Simulation summary

We ran PBEsol on Lu2Ni2Te [P-6m2] and found that its density of electronic states g(E) within roughly 0.2 eV on either side of the Fermi level is 1.121 states/eV per atom, its Hill-averaged shear modulus G_H is 31.04 GPa, its Young's modulus (Voigt–Reuss–Hill average) is 83.36 GPa, its C11 is 124.5 GPa, its C12 is 71.51 GPa and its C13 is 68.55 GPa.
We ran HSE06 on ScAgZnAl [F-43m] (on the lattice of ScCuZnAl) and found that its wavenumber of the lowest-lying optical phonon at the Brillouin zone centre (negative if imaginary) is 143.8 cm-1.
We ran MS-B86bl on hexagonal Cu3Al [No. 194] and found that its density of electronic states g(E) within roughly 0.2 eV on either side of the Fermi level is 0.300 states/eV per atom.
We ran HSE06 on Nb2Re3 [C2/m] (remark: without LO-TO splitting) and found that its maximum zone-center phonon frequency (no LO-TO splitting) is 260 cm-1.
We ran r²SCAN on WO3 [P-421m] (-1.5% biaxial strain in the (100) plane) (remark: doubtful: the cells may differ in a second way, such as a distortion that only some of them made, so their differences needn't come from the stated change) and found that its computed band-gap energy is 1.95 eV. In experiments on WO3 (P21/c), the band gap is 2.7 eV (n-type).
We ran HSE06 on tetragonal TiNbMo6 [No. 123] and found that its computed band-gap energy is 0.00 eV.
We ran PBEsol on hexagonal Ba2LiAuAs2 [No. 187] (biaxially strained by +2% in the (10-10) plane) and found that its density of electronic states g(E) within roughly 0.2 eV on either side of the Fermi level is 0.023 states/eV per atom, its strain energy is 5.994 meV atom⁻¹ and its ⟨σ_∥⟩ (tension positive) is 1.776 GPa.
We ran r²SCAN on triclinic Cu3AgGe2Se2Te4 [No. 1] and found that its ρ is 5.904 g/cm3, its ⟨d_NN⟩ is 2.490 angstrom, its a-axis length is 6.885 angstrom, its unit cell dimension b is 7.191 angstrom, its cell length c is 7.265 angstrom and its average distance between Ag and its 4 nearest neighbours is 2.735 angstrom.
When tetragonal Au2PdIn [No. 139] is calculated with r²SCAN, the density of electronic states g(E) within roughly 0.2 eV on either side of the Fermi level is 0.338 states/eV per atom and the average v_F is 10.74 10⁵ m/s.
When trigonal YLaAl2Si2 [No. 164] is calculated with LAK, the atomic volume is 21.9 Å3/atom.
When Mo (+0.5% axial strain in the [110] direction) is calculated with spline MEAM (force field), the strain energy is 0.336 meV atom⁻¹ and the uniaxial stress (tension positive) is 1.363 GPa.
We ran r²SCAN on monoclinic SrCaZnS3 [No. 15] (remark: without LO-TO splitting) and found that its maximum zone-center phonon frequency (no LO-TO splitting) is 304 cm-1.
We ran r²SCAN on orthorhombic V5Pb [No. 65] and found that its density of electronic states g(E) within roughly 0.2 eV on either side of the Fermi level is 0.857 states/eV per atom.
When IrPtCuAl [F-43m] is calculated with N12, the wavenumber of the lowest-lying optical phonon at the Brillouin zone centre (negative if imaginary) is 130.9 cm-1.
We ran PBEsol on monoclinic Mg2Si2P3As [No. 5] and found that its hole effective mass (harmonic mean over directions) is 0.311 m₀, its Hill-averaged shear modulus G_H is 30.47 GPa, its Young's modulus (Voigt–Reuss–Hill average) is 80.08 GPa, its Poisson's ratio (Voigt–Reuss–Hill average) is 0.314 and its aggregate compressional wave velocity V_P is 6.507 km/s.
When Ca2SeTe [R3m] is calculated with PET-OMAD-S (machine-learned potential), the atomic volume is 28.4 Å3/atom.
When Pd2AuIn [P4/mmm] is calculated with optPBE-vdW (remark: without LO-TO splitting), the maximum zone-center phonon frequency (no LO-TO splitting) is 168 cm-1.
We ran PBEsol on rhombohedral MgZnSSe [No. 160] (biaxially strained by +1.5% in the (10-10) plane) and found that its computed band-gap energy is 1.41 eV.
When monoclinic LaSbO4 [No. 15] is calculated with HSE06, the computed lowest direct bandgap is 4.476 eV.
When Sr2CuO3 [Immm] (+2% uniaxial strain along [001]) is calculated with r²SCAN, the a-axis length is 3.496 angstrom, the unit cell dimension b is 3.902 angstrom, the cell length c is 12.84 angstrom, the ρ is 5.439 g/cm3, the ⟨d_NN⟩ is 2.162 angstrom and the shortest center-to-vertex distance in the Cu coordination polyhedron is 1.951 angstrom. Experiment gives Sr2CuO3 (Immm) a = 3.496 Å (X-ray powder diffraction, on the paper's own axes).
When orthorhombic SiC [No. 44] (biaxially strained by -0.8% in the (100) plane) is calculated with GFN1-xTB (tight binding), the strain energy is 2.163 meV atom⁻¹ and the ⟨σ_∥⟩ (tension positive) is -3.772 GPa.
When orthorhombic AgSn2Te3 [No. 71] (+3% axial strain in the [010] direction) is calculated with AM05, the density of electronic states g(E) within roughly 0.2 eV on either side of the Fermi level is 0.406 states/eV per atom.
When tetragonal VCu2Zn [No. 123] is calculated with SCAN+rVV10, the density of electronic states g(E) within roughly 0.2 eV on either side of the Fermi level is 0.674 states/eV per atom and the average v_F is 4.562 10⁵ m/s.
When tetragonal LaAgMg5 [No. 123] is calculated with PBEsol, the atomic volume is 24.9 Å3/atom.